HfSi2C3 in Imm2, No. 44 / rSCAN (remark: doubtful: it includes the strain energy of another functional's geometry) / energy of formation: 0.25 eV per atom
Li2Ag2Sn2Sb3As in Fmm2, No. 42, -0.8% (100) biaxial strain / PET-OMat-S (machine-learned potential) / volume: 27.0 Å³ per atom
half-Heusler MnNiSb / PBE / density of states within about 0.2 eV of the Fermi level: 0.251 states/eV per atom / mean Fermi velocity: 7.951 10⁵ m/s / spin polarisation near the Fermi level: 94.46 % / largest spin moment on one atom: 3.686 μB / Drude plasma energy (mean over directions): 5.018 eV / resistivity times mean free path, ρλ (mean over directions): 16.08 10⁻¹⁶ Ω m² [expt.: ordered moment = 3.85 μB (half-Heusler, for Mn, spin moment only, XMCD sum rules); MnNiSb (F-43m): plasma energy = 4.46 eV (film, 300 K, IR reflectance)]
CuAu-ordered InGaSb2 in P-4m2 / MACE-MPA-0+D3(BJ) (machine-learned potential) / shear modulus (Hill average): 20.64 GPa / Young's modulus (Hill average): 54.34 GPa / energy relative to the P3m1 structure: -3.16 meV/atom / Poisson's ratio (Hill average): 0.316 / Vickers hardness (empirical estimate): 3.116 GPa / longitudinal speed of sound in a polycrystal: 3.698 km/s
GeGa4Te7 in P-3m1, No. 164 / WC / calculated band gap: 0.00 eV
Pb2TiHfO6 in P4/mmm, No. 123, P = 4 GPa / r2SCAN (remark: doubtful) / mean electron mass: 0.78 electron masses
ordered MoS0.5Se1.5 in P3m1, No. 156, +3.6% strain applied along the [0001] axis / LDA / volume: 19.6 Å³ per atom
TaZr4Ti3Si8 in Pm, No. 6 / MACE-MPA-0 (machine-learned potential) / volume: 16.3 Å³ per atom
LaLuO3 in P3m1 / PBE+D3(BJ) / hole mass (harmonic mean over directions): 1.095 m_e
InAlGaAs3 in Cm, No. 8 / LDA / mean electron mass: 0.04 electron masses
SnZr5N8 in R-3m / PBE / density: 5.916 g/cm³ / mean distance to the nearest neighbour: 2.134 Å / lattice constant a: 6.527 Å / lattice constant c: 15.68 Å / mean distance from the Zr site to its first shell of neighbours: 2.186 Å
Cd4SSeTe2 in Pm, at 4 GPa / Stillinger-Weber (force field) / lowest optical phonon at the zone centre (negative if imaginary): 56.36 cm⁻¹
HfZr in P-6m2 / PBE (remark: doubtful: it includes the strain energy of another functional's geometry) / energy of formation: 0.01 eV per atom
L10 iron palladium in P4/mmm, No. 123, P = 5 GPa / r2SCAN / lowest optical phonon at the zone centre (negative if imaginary): 176.6 cm⁻¹
Ca3Ti2SnO9 in Amm2, No. 38 / PBE / mean electron mass: 1.41 electron masses
SnGeSTe in Cm, No. 8, -3% strain applied along the [010] axis / PBEsol (remark: doubtful: this method may have relaxed the cell to another structure than the given one) / volume: 24.8 Å³ per atom
cubic perovskite lanthanum aluminium oxide, +1% strain applied along the [001] axis / WC / volume: 10.9 Å³ per atom [expt.: unstrained LaAlO3 (Pm-3m): volume = 11.11 Å³/atom (diffraction)]
gallium mononitride in P6_3/mmc, No. 194 / HSE06@PBE / calculated band gap: 2.49 eV [expt.: GaN (P63mc): band gap = 3.4 eV (bulk)]
cotunnite-type calcium difluoride / PET-MAD-S 1.6+D3(BJ) (machine-learned potential) / energy of formation: -4.28 eV per atom [expt.: CaF2 (fluorite, Fm-3m): formation enthalpy = -1215 kJ/mol, or -4.1962 eV/atom (298.15 K)]
WFeCu2Sb2 in P4mm, No. 99, +4.5% strain along [110], no Poisson relaxation / PET-OMat-S (machine-learned potential) / energy relative to the unstrained cell: 18.83 meV/atom / uniaxial stress, positive in tension: 7.669 GPa
gallium(III) antimonide, isolated sheet / PBE+D3 (remark: doubtful) / work function: 5.04 eV
Ba2AgSb in Fm-3m, No. 225, +0.5% (110) biaxial strain / PBE (remark: doubtful: the gap is so narrow that the bands may be inverted) / hole mass (harmonic mean over directions): 0.215 m_e
L12 Pd3Au, -1% (110) biaxial strain / PET-OMAD-S (machine-learned potential) / energy relative to the unstrained cell: 1.989 meV/atom / mean in-plane stress, positive in tension: -2.154 GPa
CdPbS2 in P-4m2, No. 115 / BLYP / lowest optical phonon at the zone centre (negative if imaginary): 47.19 cm⁻¹